| crystal | space group | case | functional | remark | result | experimental value |
|---|---|---|---|---|---|---|
| CaLi<sub>2</sub>SiO<sub>4</sub> | I-42m | - | PBE | - | harmonic mean of the directional hole effective masses 2.226 m₀ | - |
| ScB<sub>2</sub>N<sub>3</sub> | Fmm2 | - | rev-vdW-DF2 | - | cell volume per atom 9.9 Å^3/atom | - |
| TiHfSSe<sub>3</sub> | P3m1 | uniaxial strain ε = -0.75% along [11-20] | PBE+D3(BJ) | - | mean strain normal to the load axis 0.139 % | - |
| WMo3S8 | Pmm2 | +3% biaxial strain in the (010) plane, other dimensions held | GFN1-xTB (tight binding) | doubtful: it relaxed to a cell whose proportions differ from the given one's by over 8% | calculated direct band gap 0.934 eV | - |
| CdZn3SO3 | Pm | -0.75% equibiaxial strain in (001) | PET-OMat-S (machine-learned potential) | without LO-TO splitting | highest-frequency Γ mode without LO–TO splitting 514 cm^-1 | - |
| MnNBr | P-6m2 | keeping the ReNBr lattice | HSE06 | - | net spin moment 1.33 μB per atom | - |
| PbAu<sub>4</sub>SiP<sub>4</sub> | Amm2 | - | PET-OMat-S (machine-learned potential) | - | formation energy per atom -0.03 eV per atom | - |
| Ta<sub>3</sub>CN<sub>2</sub> | Amm2 | biaxially strained by -2.4% in the (001) plane | PET-OMat-S (machine-learned potential) | - | strain energy 27.15 meV atom⁻¹; mean biaxial stress (tension positive) -15.82 GPa | - |
| LiAgF2 | R-3m | -3% uniaxial strain along [1-100], other dimensions held | MACE-MPA-0 (machine-learned potential) | - | strain energy 3.510 meV atom⁻¹; stress along the uniaxial loading direction (positive for tension) -3.083 GPa | - |
| TlDySeTe | R3m | - | HSEsol | - | maximum atom-resolved spin moment 4.767 μ_B | - |
| LiBPbO<sub>4</sub> | I-4 | - | PBE | - | single-crystal elastic constant C13 55.08 GPa; single-crystal elastic constant C33 91.48 GPa; single-crystal elastic constant C44 40.23 GPa; ν<sub>VRH</sub> 0.295; polycrystalline longitudinal elastic wave velocity v<sub>l</sub> 4.562 km/s; shear sound speed (polycrystalline) 2.459 km/s | - |
| Ir2ClBr5 | Amm2 | - | r²SCAN | - | effective mass of electrons 1.25 m₀ | - |
| hexagonal GaN | - | biaxially strained by +1.5% in the (11-20) plane | PBEsol | without LO-TO splitting | highest-frequency Γ mode without LO–TO splitting 651 cm^-1 | unstrained GaN (P63mc): highest zone-centre phonon 692 cm⁻¹ (300 K, inelastic x-ray scattering) |
| FeBi<sub>2</sub>LaO<sub>6</sub> | R3 | - | PBEsol | - | maximum atom-resolved spin moment 4.115 μ_B | - |
| AlB<sub>3</sub>As<sub>4</sub> | P-43m | (001) in-plane biaxial strain of -4.5%, no out-of-plane cell relaxation | HSE06 | - | calculated direct band gap 1.305 eV | - |
| Zr<sub>3</sub>HfN<sub>4</sub> | P4/mmm | biaxially strained by +2.4% in the (001) plane | PBEsol | - | DOS at E<sub>F</sub> 0.325 states/eV per atom | - |
| VOF | R-3m | - | LDA | - | net spin moment 0.67 μB per atom | - |
| SnSi<sub>2</sub> | P6/mmm | - | PBE | doubtful: it includes the strain energy of another functional's geometry | energy relative to the Cm phase 271.6 meV atom⁻¹ | - |
| InBiSb<sub>2</sub>Se<sub>6</sub> | R3m | at 2 GPa | HSE03 | doubtful: the step to a band edge, which was taken from another method's bands, may not hold here | calculated band gap 0.23 eV | - |
| TaFePb<sub>2</sub>O<sub>6</sub> | P4/mmm | - | SevenNet-0 (machine-learned potential) | not the ground state | cell volume per atom 13.2 Å^3/atom | - |
| BiNbI | P3m1 | - | PBE+D3(BJ) | - | cell volume per atom 26.7 Å^3/atom | - |
| TiTa<sub>2</sub>ZrSi<sub>4</sub> | Pmmm | at 6 GPa | PBEsol | - | electronic density of states near the Fermi level (within about 0.2 eV) 0.470 states/eV per atom | - |
| WS<sub>2</sub> | P6<sub>3</sub>/mmc | biaxially strained by -1.5% in the (0001) plane | GFN1-xTB (tight binding) | - | strain energy 5.930 meV atom⁻¹; mean biaxial stress (tension positive) -3.805 GPa | - |
| In<sub>3</sub>Co | P4<sub>2</sub>/mnm | - | SCAN | - | electronic density of states near the Fermi level (within about 0.4 eV) 0.395 states/eV per atom | - |
| Nb<sub>2</sub>Hf<sub>2</sub>C<sub>3</sub>N | R3m | - | PBEsol | - | electronic density of states near the Fermi level (within about 0.2 eV) 0.340 states/eV per atom | - |
| zinkosite (ZnSO<sub>4</sub>) | - | - | BLYP | - | calculated direct band gap 3.752 eV | - |
| Nb<sub>2</sub>LiKO<sub>6</sub> | R32 | - | HSE06@PBE | - | calculated direct band gap 3.822 eV | - |
| WB<sub>2</sub> | P6/mmm | keeping the MgB<sub>2</sub> lattice | BLYP | without LO-TO splitting | highest-frequency Γ mode without LO–TO splitting 706 cm^-1 | - |
| elpasolite YLiCs<sub>2</sub>Cl<sub>6</sub> | Fm-3m | biaxially strained by +1% in the (110) plane | MACE-MPA-0 (machine-learned potential) | - | strain energy 0.648 meV atom⁻¹; mean biaxial stress (tension positive) 0.341 GPa | - |
| SnGaAg | I4mm | - | PBEsol | - | electronic density of states near the Fermi level (within about 0.2 eV) 0.417 states/eV per atom | - |
| Hf2Zr3N5 | C2/m | +1.2% biaxial strain in the (010) plane | PBEsol | - | cell parameter a 10.75 angstrom; lattice constant b 3.174 angstrom; lattice constant c 7.945 angstrom; mass density 9.865 g/cm³; mean NN distance 2.249 angstrom; shortest bond length from Hf to its first coordination sphere 2.234 angstrom | - |
| wurtzite AlSb | - | - | GW (G0W0 from PBE) | - | calculated direct band gap 1.707 eV | AlSb (phase not stated): smallest direct gap 2.3 eV (298 K, at zone centre) |